Within DFT-r2SCAN, Y3Ni2Si2 (space group Pbcm) is found to have a density of 5.51 g/cm³, an energy above competing phases of 21 meV/atom, a cohesive energy of 5.17 eV/atom and a states at Fermi level of 0.53 per eV per atom.
tetragonal TaTi$_4$C$_4$ (space group I4/m) was studied in DFT-r2SCAN, where its volume equals 11.4 Å³/atom.
Experiment gives Co0.5Ni0.5 (alloy, fcc, Fm-3m) a saturation moment per atom of 1.173 μB (298 K). Experiment gives NiCo (Fm-3m) an ordered moment of 1.8 μB (for Co, neutron diffraction). Within DFT-r2SCAN, rhombohedral NiCo (space group R$\bar{3}$m) is found to have a largest atomic moment of 1.96 μB, a magnetisation of 1.39 T, a size of the spin polarisation at Fermi level of 73 % and a lead of parallel spins over the best other order of 95 meV per magnetic atom.
Within r²SCAN+U, monoclinic V$_2$OF$_8$ (space group P2/c) is found to have a density of 2.91 g/cm³ and an energy above competing phases of 11 meV/atom.
Experimentally, Fe2BaP2 (I4/mmm) has a volume of 18.35 Å³/atom (diffraction). Within DFT-r2SCAN, tetragonal Fe$_2$BaP$_2$ (space group I4/mmm) (no spin) is found to have a volume of 17.7 Å³/atom.
Within DFT-r2SCAN, a (20$\bar{1}$)-oriented surface of monoclinic C$_2$H$_6$TeI$_2$ (space group C2/c) (remark: perhaps lowered by a distortion) is found to have a surface energy of 0.04 J/m2.
Within DFT-r2SCAN, hexagonal Cu$_2$Si (space group P$\bar{6}$2m) is found to have a magnetic moment of 0.00 μB/atom.
Experimentally, ZnBaGe (P63/mmc) has a volume of 27.68 Å³/atom (diffraction). hexagonal ZnBaGe (space group P6$_3$/mmc) was studied in DFT-r2SCAN, where its volume equals 27.6 Å³/atom.
φ-Al$_{10}$Mn$_3$ (no spin) was studied in DFT-r2SCAN, where its volume equals 14.2 Å³/atom.
Within DFT-r2SCAN, the (211) surface of SrAg9Al2 (space group I41/amd) is found to have a surface energy of 0.95 J/m2.
Within DFT-r2SCAN, cubic RuMoV$_2$ (space group Fm$\bar{3}$m) is found to have a bulk modulus of 259 GPa.
monoclinic RhSbAs (space group P2$_1$/c) (light: sun, lifetime: 1, gap: HSE06, bands: semilocal, shift: 0.16) was studied in a photovoltaic cell's simulation (drift-diffusion from r²SCAN+rVV10 and HSE06, with an input set by hand) (remark: with an input set by hand), where its cell efficiency in sunlight equals 2.49 %, its open-circuit voltage in sunlight equals 0.14 V, its short-circuit current per watt in sunlight equals 409 mA/W and its fill factor in sunlight equals 44 %.
Within the RPA on the bulk modulus (on r²SCAN's orbitals), rhombohedral BaLi$_4$Sb$_2$ (space group R$\bar{3}$m) is found to have a bulk modulus by the RPA of 32 GPa.
monoclinic Al$_2$Cu$_2$Te$_3$S (space group C2) was studied in DFT-r2SCAN, where its formation energy equals -0.53 eV/atom.
Within DFT-r2SCAN, Fe7Ni5 (space group C2/m) is found to have a density of 8.37 g/cm³, an energy above competing phases of 34 meV/atom, a cohesive energy of 4.72 eV/atom and a states at Fermi level of 0.64 per eV per atom.
Within DFT-r2SCAN, tetragonal ScKRb$_2$F$_6$ is found to have a density of 3.38 g/cm³, an energy above competing phases of -14 meV/atom and a cohesive energy of 4.73 eV/atom.
Within DFT-r2SCAN, monoclinic Mg$_2$Ge$_2$As$_3$P (space group C2) is found to have a density of 3.89 g/cm³, an energy above competing phases of 12 meV/atom and a cohesive energy of 3.26 eV/atom.
A (105)-oriented surface of ThCr2Si2-type Co$_2$LaSi$_2$ was studied in DFT-r2SCAN, where its work function equals 3.22 eV.
NaLiZnTe2 (space group P2/m) was studied in r²SCAN+rVV10, where its formation energy equals -0.91 eV/atom.
BaTiOF4 (space group Pbcm) was studied in DFT-r2SCAN, where its calculated band gap equals 3.93 eV.
trigonal Mo$_2$Te$_3$Se (space group P3m1) was studied in DFT-HSE06, where its calculated band gap equals 0.99 eV.
hexagonal AlNiHf (space group P$\bar{6}$2m) was studied in DFT-r2SCAN, where its formation energy equals -0.67 eV/atom.
Within r²SCAN+DMFT at 600 K with no U on the anions and a fixed double counting, hexagonal Ni$_2$HoCaAs$_2$ (space group P6$_3$/mmc) (double counting: fixed, bands: r2scan, kelvin: 600) (remark: 4f levels left out) is found to have a magnetic ions' share of the states at the poorer edge of the gap by DMFT, taken as 0 if there is no gap or a wide band sets it of 0.00 %.
Experiment gives LaSb (Fm-3m) a band gap of 0 eV (NaCl type, a metal, no gap). Within HSE06 with spin-orbit coupling, rock-salt LaSb is found to have a calculated band gap of 0.00 eV.